| Compound | Space group | System | Functional | Remark | Result | measured |
|---|---|---|---|---|---|---|
| GaBSb2 | P3m1 | lead at the gallium position (PbGa), 11.1% Pb | PBEsol | - | electronic density of states near the Fermi level (within about 0.4 eV) 0.202 states/eV per atom | - |
| AuPt3 | Pm-3m | - | PBEsol | - | electronic density of states near the Fermi level (within about 0.4 eV) 1.113 states/eV per atom | - |
| RuTiSr2O6 | P4/mmm | nitrogen at the oxygen position (NO) (next to 2 Ru), 8.33% N | PBEsol | - | electronic density of states near the Fermi level (within about 0.4 eV) 0.150 states/eV per atom; net magnetic moment of the simulation cell (spin only) 0.001 μ_B; highest spin magnetic moment among all atomic sites 0.000 μ_B | - |
| L10 FePt | P4/mmm | under +1.6% of biaxial strain in the (001) plane | r2SCAN | - | electronic density of states near the Fermi level (within about 0.4 eV) 0.633 states/eV per atom; spin polarization P close to the Fermi level -59.70 %; highest spin magnetic moment among all atomic sites 3.286 μ_B | FePt (P4/mmm): ordered moment = 2.8 μB (for Fe, by neutron diffraction, on a bulk sample) |
| ZrTi2N3 | I4/mmm | Sn substituting for Ti, 1 in 10 | PBE | - | electronic density of states near the Fermi level (within about 0.4 eV) 0.395 states/eV per atom | - |
| Nb2AsP | Imm2 | Si substituting for P, 20% Si | RPBE | doubtful | electronic density of states near the Fermi level (within about 0.4 eV) 0.342 states/eV per atom | - |
| WNbSSe3 | P3m1 | - | LDA | - | electronic density of states near the Fermi level (within about 0.4 eV) 0.416 states/eV per atom | - |
| SnGe | Cm | phosphorus at the germanium position (PGe) (site 1 of 5), 1 in 15 | PBE | - | electronic density of states near the Fermi level (within about 0.4 eV) 0.211 states/eV per atom | - |
| Ti2CuS4 | I41/amd | indium at the copper position (InCu), 1 in 4 | r2SCAN | - | electronic density of states near the Fermi level (within about 0.4 eV) 0.550 states/eV per atom | - |
| HfTe2 | P-3m1 | Cl substituting for Te, 1 in 18 | PBE+D3(BJ) | - | electronic density of states near the Fermi level (within about 0.4 eV) 0.302 states/eV per atom | - |
| Ti3CN2 | P-3m1 | neutral titanium vacancy (VTi) (next to 6 N), 24-atom cell | PBE | - | electronic density of states near the Fermi level (within about 0.4 eV) 0.253 states/eV per atom | - |
| Mo3NbS5Se3 | P3m1 | - | GFN1-xTB (tight binding) | - | electronic density of states near the Fermi level (within about 0.4 eV) 0.319 states/eV per atom | - |
| Cu2LaGe2 | I4/mmm | - | PBEsol | - | electronic density of states near the Fermi level (within about 0.4 eV) 0.272 states/eV per atom | - |
| fluorite-type Al2Pt | Fm-3m | - | PBEsol | - | electronic density of states near the Fermi level (within about 0.4 eV) 0.386 states/eV per atom | - |
| Nb2SSe3 | P-6m2 | neutral interstitial hydrogen (H(i)), 36-atom cell | optB88-vdW | doubtful | electronic density of states near the Fermi level (within about 0.4 eV) 0.644 states/eV per atom | - |
| fcc Ag | - | substitutional zinc dopant (ZnAg), 1 in 27 | PBE | doubtful | electronic density of states near the Fermi level (within about 0.4 eV) 0.318 states/eV per atom | - |